First-principles data

According to PBE0, Ga₃SbAs₂ (No. 156) has a calculated band gap of 0.73 eV.
According to HSE06, NaHS (No. 11) (shear strain of +1.8% between the [001] and [010] directions) has a calculated band gap of 4.45 eV.
At the r2SCAN level, HgCs₂Te₂ (No. 55) (with the lattice vectors of Cs₂HgSe₂) shows a calculated band gap of 2.03 eV.
According to PBEsol, PbCdSSe (No. 160) ((101̄0) plane strained biaxially by -2%) has a calculated band gap of 0.37 eV.
According to PBEsol, Cu₅Cd₃ (No. 25) has a calculated band gap of 0.00 eV.
According to PBE, ZnCdSSe (No. 156) ((0001) plane strained biaxially by -1.2%) has a calculated band gap of 1.08 eV. Experimentally, Cd0.5Zn0.5S0.5Se0.5 (wurtzite, P63mc) has a band gap of 2.45 eV (film, 300 K, optical transmission).
At the PBEsol level, RuCoNi2Si8 (R3m) (+1.5% shear strain between [1-100] and [0001]) shows a calculated band gap of 0.00 eV.
According to WC, Cu2GePBi (P4mm) has a calculated band gap of 0.00 eV.
At the HSE06 level, ZnPbSe₂ (No. 187) (remark: doubtful: the step to a band edge, which was taken from another method's bands, may not hold here) shows a calculated band gap of 0.49 eV.
At the LAK level, LiMg2Cd3O8 (R3m) (on the lattice of LiMg2Mn3O8) shows a calculated band gap of 0.00 eV.
At the PBEsol level, MgSc₂O₄ (No. 160) (at 5 GPa) shows a calculated band gap of 2.83 eV.
At the LDA level, SnTaS₃Se (No. 156) (with the lattice vectors of VSnS₃Se) shows a calculated band gap of 0.00 eV.